Calculated properties

formula  symmetry  case  functional  remark  result  experiment
rhombohedral MgInAlO₄  R3m  lattice fixed to that of CdInAlO₄  GGA-PBEsol  -  mean distance to the nearest neighbour 2.017 Å; mean distance from the Mg site to its 4 nearest neighbours 2.044 Å  -
wurtzite AlN  P63mc  -  GGA-PBE  -  formation energy -1.41 eV per atom  formation enthalpy -1.65 eV/atom (298 K, dissociation pressure)
hexagonal LiAuGe  P6₃/mmc  -  GGA-PBEsol  -  volume 16.3 Å³ per atom  -
trigonal H₂CdO₂  P3̄m1  -  PBE+D3(BJ)  -  lattice constant a 3.541 Å; lattice constant c 4.575 Å; density 4.894 g/cm³; mean distance to the nearest neighbour 1.240 Å  a = 3.48, c = 4.67 Å (CdI2 type), density 4790 kg/m³, or 4.79 g/cm³ (trigonal, 288 K)
TiMoGe2  P4mm  -  PET-MAD-S 1.6 (machine-learned potential)  without LO-TO splitting  highest zone-center phonon frequency 341 cm⁻¹  -
rutile GeO2  P42/mnm  -  rigid-ion Morse (force field)  -  volume 9.4 Å³ per atom  volume 9.21 Å³/atom (diffraction)
tetragonal TaAl₂  I4/mmm  -  r²SCAN  -  density of states within about 0.2 eV of the Fermi level 0.621 states/eV per atom; mean Fermi velocity 5.301 10⁵ m/s; Drude plasma energy (mean over directions) 6.345 eV; Drude plasma energy (in the basal plane) 6.123 eV; Drude plasma energy (along c) 6.765 eV; resistivity times mean free path, ρλ (mean over directions) 8.495 10⁻¹⁶ Ω m²  -
cubic Pd₃Rh  Pm3̄m  -  LDA  doubtful: it includes the strain energy of another functional's geometry  energy of mixing from Pd and Rh in the Fm-3m structure 74.67 meV/atom  -
LiMgPdSn  F-43m  -  r²SCAN  -  volume 16.9 Å³ per atom  volume 16.54 Å³/atom (diffraction)
tetragonal ZrTaSi₂  P4/mmm  -  GGA-PBE  -  volume 18.2 Å³ per atom  -
Ti₂CSn MAX phase  -  +1% uniaxial strain parallel to [0001]  GGA-PBEsol  doubtful: the result may have an error that comes from the set-up or the analysis  resistivity from phonons at 300 K (along c) 25.21 μΩ cm  -
AsAlNSb  R3m  on the lattice of InAlNSb  vdW-DF2  -  computed band gap 0.00 eV  -